First-principles data

With r2SCAN, we obtain for In2S3 in C2/m (remark: without LO-TO splitting) a highest zone-center phonon of 311 cm⁻¹. Experimentally, In2S3 (tetragonal defect spinel, I41/amd) has a highest zone-centre phonon of 367 cm⁻¹ (Raman scattering). With r2SCAN, we obtain for BaRhSiO6 in P312 a magnetic moment of 0.3 μB per atom. Calculations on MgCd4S5 in R3m (-2.4% biaxial strain in the (11-20) plane) with r2SCAN yield a calculated band gap of 1.8 eV. Calculations on NbAs in I4_1md (+2% (110) biaxial strain) with HISS yield a volume of 18 Å³ per atom. Measurements on unstrained NbAs (I41md) find a volume of 17.39 Å³/atom (diffraction). With r²SCAN+rVV10, we obtain for HgP2 in P-3m1 a volume of 23 Å³ per atom. Calculations on AlNiRuTi in F-43m (lattice fixed to that of HfRuNiAl) with PBEsol (remark: without LO-TO splitting) yield a highest zone-center phonon of 274 cm⁻¹. With HISS, we obtain for In3AlP2AsSb in P1 a calculated band gap of 1.6 eV. Calculations on NbAg2LiS4 in P-42m with r2SCAN yield a volume of 28 Å³ per atom. Calculations on FeS in P4/nmm with rVV10 yield a volume of 16 Å³ per atom. In experiments on it, the volume is 16.98 Å³/atom (diffraction). With PBEsol, we obtain for Ta2O5 in Pmmn (+3% uniaxial deformation along [010]) (remark: without LO-TO splitting) a highest zone-center phonon of 943 cm⁻¹. Calculations on AgLiF2 in P6_3/mmc with r2SCAN yield a formation energy of -2.1 eV per atom. With HSE06, we obtain for famatinite-type Cu3AsSe4 (+0.8% uniaxial deformation along [001]) (remark: doubtful) a calculated smallest direct gap of 0.393 eV. Experimentally, unstrained Cu3AsSe4 (I-42m) has a band gap of 0.88 eV (298 K). With r2SCAN, we obtain for Sn2Ru in I4/mcm a formation energy of -0.1 eV per atom. With HSE06, we obtain for ScGaMgSe2Te2 in C2 (lattice fixed to that of MgGaAlSe2Te2) a calculated smallest direct gap of 2.327 eV. With SOGGA, we obtain for ZnCuPdCa in R3m a formation energy of -0.3 eV per atom. Calculations on Al2GaInN4 in C2/m (at 8 GPa) with r2SCAN yield a volume of 9 Å³ per atom. Calculations on La3O4Br in P4/mmm with r²SCAN+D4 yield an electron effective mass of 0.53 electron masses. With r2SCAN, we obtain for In2ZnCu2Se3S2 in Cm a calculated band gap of 0.3 eV. Calculations on AgScSrS3 in Cmcm with PBEsol yield a hole mass (harmonic mean over directions) of 0.518 m_e, a shear modulus (Hill average) of 29.79 GPa, a Young's modulus (Hill average) of 77.14 GPa, a Poisson's ratio (Hill average) of 0.295 and a longitudinal speed of sound in a polycrystal of 4.758 km/s. Calculations on K2SnNbO6 in Fm-3m with PBEsol yield a Poisson's ratio (Hill average) of 0.262, a longitudinal speed of sound in a polycrystal of 7.523 km/s, a transverse speed of sound in a polycrystal of 4.274 km/s and an elastic Debye temperature of 598.7 K. Calculations on Cu2ZnPbS4 in I-42m with r2SCAN yield a density of states within about 0.2 eV of the Fermi level of 0.265 states/eV per atom. With BEEF-vdW, we obtain for AlGaCdZnCa in C2 a volume of 22 Å³ per atom. Calculations on TaPtGa in F-43m (+1% uniaxial strain along [110]) with LDA yield a calculated band gap of 0.9 eV. With r²SCAN+D3(BJ), we obtain for HfSe2 in R-3m (+3% biaxial strain in the (0001) plane, other dimensions held) an energy relative to the unstrained cell of 19.92 meV/atom and a mean in-plane stress, positive in tension of 3.966 GPa. Calculations on LaLuScAg3 in I4/mmm with HSE06 yield a calculated band gap of 0.0 eV. With r2SCAN, we obtain for CeMg2Si2-type Pd2BaAs2 a lattice constant a of 4.375 Å, a lattice constant c of 5.817 Å, a density of 7.456 g/cm³ and a mean distance to the nearest neighbour of 2.740 Å. In experiments on it, a = 4.346, c = 5.758 Å (CeMg2Si2 type). With PET-OMat-S (machine-learned potential), we obtain for In3Sc4N7 in R3m an elastic constant C44 of 90.84 GPa, a Poisson's ratio (Hill average) of 0.247, a longitudinal speed of sound in a polycrystal of 7.304 km/s, a transverse speed of sound in a polycrystal of 4.231 km/s and an elastic Debye temperature of 607.9 K. Calculations on PoGa2S4 in I4/m (+3.6% (001) biaxial strain) with r2SCAN (remark: without LO-TO splitting) yield a highest zone-center phonon of 400 cm⁻¹. With PBEsol, we obtain for kesterite CdCu2GeSe4 a lowest optical phonon at the zone centre (negative if imaginary) of 51.35 cm⁻¹. With HSEsol, we obtain for IrMn3Hf2 in R-3m (-3% (11-20) biaxial strain) (remark: not the ground state) a density of states within about 0.2 eV of the Fermi level of 0.341 states/eV per atom, a spin polarisation near the Fermi level of 15.22 % and a largest spin moment on one atom of 3.584 μB. Calculations on Au2Zr8InMg in I4/mmm with MACE-MPA-0 (machine-learned potential) yield a shear modulus (Hill average) of 34.44 GPa, a Young's modulus (Hill average) of 91.75 GPa, an elastic constant C11 of 121.5 GPa, an elastic constant C12 of 73.80 GPa, an elastic constant C13 of 81.41 GPa and an elastic constant C33 of 103.8 GPa. With optB88-vdW, we obtain for SnPd2Rh in P4/mmm a formation energy of -0.3 eV per atom.